First-principles data

high-pressure delta-O<sub>5</sub>V<sub>2</sub>, Zr replacing vanadium (Zr<sub>V</sub>), substitution level 1/8 by DFT-r2SCAN → calculated widest DOS gap near the Fermi level E<sub>F</sub> 1.957 eV, calculated HOMO-LUMO energy gap ΔE<sub>HL</sub> 0.000 eV [lab value: undoped O5V2 (orthorhombic layered (Pmmn)): optical gap 2.38 eV (optical reflectance)]
orthorhombic CuGeO<sub>3</sub>, Sb replacing Cu (Sb<sub>Cu</sub>), substitution level 1/8 by r2SCAN0 (remark: not the ground state) → calculated widest DOS gap near the Fermi level E<sub>F</sub> 2.911 eV, calculated HOMO-LUMO energy gap ΔE<sub>HL</sub> 0.771 eV, total spin magnetic moment of the cell 6 Bohr magnetons, maximum spin magnetic moment on a single atom 0.820 Bohr magnetons [lab value: undoped CuGeO3 (Pmma): optical gap 3.5 eV (roughly, at an unstated temperature, from the absorption edge)]
FrHO (#36), S replacing O (S<sub>O</sub>), 12.5% S doping by RS-DDH → calculated widest DOS gap near the Fermi level E<sub>F</sub> 4.244 eV, calculated HOMO-LUMO energy gap ΔE<sub>HL</sub> 4.244 eV
Cr<sub>2</sub>O<sub>8</sub>RbSc (#12), neutral Li interstitial (Li<sub>i</sub>), 36-atom supercell by GW (G0W0@r2SCAN) → calculated widest DOS gap near the Fermi level E<sub>F</sub> 2.471 eV, calculated HOMO-LUMO energy gap ΔE<sub>HL</sub> 2.446 eV
In<sub>4</sub>SSe<sub>3</sub> (#187), Te replacing Se (Te<sub>Se</sub>) (site 2 of 3), substitution level 1/18 by DD-RSH-CAM → calculated widest DOS gap near the Fermi level E<sub>F</sub> 1.448 eV, calculated HOMO-LUMO energy gap ΔE<sub>HL</sub> 1.448 eV
mullite-type Al<sub>4</sub>Bi<sub>2</sub>O<sub>9</sub>, Cr replacing Bi (Cr<sub>Bi</sub>), substitution level 1/4 by DD-RSH-CAM → calculated widest DOS gap near the Fermi level E<sub>F</sub> 5.692 eV, calculated HOMO-LUMO energy gap ΔE<sub>HL</sub> 5.692 eV, total spin magnetic moment of the cell 3 Bohr magnetons, maximum spin magnetic moment on a single atom 2.944 Bohr magnetons
Al<sub>5</sub>As<sub>8</sub>BGa<sub>2</sub> (#42), neutral Ga vacancy defect (v<sub>Ga</sub>), 32-atom supercell by BEEF-vdW → calculated widest DOS gap near the Fermi level E<sub>F</sub> 0.906 eV, calculated HOMO-LUMO energy gap ΔE<sub>HL</sub> 0.000 eV
CuS<sub>7</sub>SiY<sub>3</sub> (#173), Cl replacing S (Cl<sub>S</sub>) (site 1 of 3), substitution level 1/28 by DFT-r2SCAN → calculated widest DOS gap near the Fermi level E<sub>F</sub> 2.031 eV, calculated HOMO-LUMO energy gap ΔE<sub>HL</sub> 0.000 eV
PdS<sub>4</sub>Sn (#12), neutral antisite S on the Sn sublattice (S<sub>Sn</sub>), 36-atom supercell by optB88-vdW → calculated widest DOS gap near the Fermi level E<sub>F</sub> 0.579 eV, calculated HOMO-LUMO energy gap ΔE<sub>HL</sub> 0.579 eV
Na2PtSe2 (Cmc21), Cd substituting for Na (8-fold site), 1 in 12 by vdW-DF-C09 → calculated widest DOS gap near the Fermi level E<sub>F</sub> 0.514 eV, calculated HOMO-LUMO energy gap ΔE<sub>HL</sub> 0.000 eV
C<sub>2</sub>N<sub>2</sub>NiS<sub>2</sub> (#12), neutral C self-interstitial (C<sub>i</sub>), 42-atom supercell by vdW-DF → calculated widest DOS gap near the Fermi level E<sub>F</sub> 0.273 eV, calculated HOMO-LUMO energy gap ΔE<sub>HL</sub> 0.273 eV [lab value: undoped C2N2NiS2 (C2/m): band gap 2.5 eV (powder, diffuse reflectance)]
Ga<sub>8</sub>S<sub>3</sub>Se<sub>3</sub>Te<sub>2</sub> (#1) by vdW-DF-C09 → calculated widest DOS gap near the Fermi level E<sub>F</sub> 0.477 eV, calculated HOMO-LUMO energy gap ΔE<sub>HL</sub> 0.477 eV
Ca3SnF2 (Cmcm), Ag substituting for Ca (4-fold site), 1 in 12 by DFT-HSE06 → calculated widest DOS gap near the Fermi level E<sub>F</sub> 1.093 eV, calculated HOMO-LUMO energy gap ΔE<sub>HL</sub> 0.000 eV
AlSb (F-43m) by DD-RSH-CAM → calculated widest DOS gap near the Fermi level E<sub>F</sub> 1.804 eV, calculated HOMO-LUMO energy gap ΔE<sub>HL</sub> 1.804 eV [lab value: band gap 1.58 eV (indirect)]
palmierite-type Ba<sub>3</sub>Nb<sub>2</sub>O<sub>8</sub>, As replacing Nb (As<sub>Nb</sub>), substitution level 1/4 by DSH → calculated widest DOS gap near the Fermi level E<sub>F</sub> 7.810 eV, calculated HOMO-LUMO energy gap ΔE<sub>HL</sub> 7.810 eV
Pb8SSe6Te (Cmmm), Cl substituting for Se (site 2 of 2), 1 in 12 by rev-vdW-DF2 → calculated widest DOS gap near the Fermi level E<sub>F</sub> 0.367 eV, calculated HOMO-LUMO energy gap ΔE<sub>HL</sub> 0.000 eV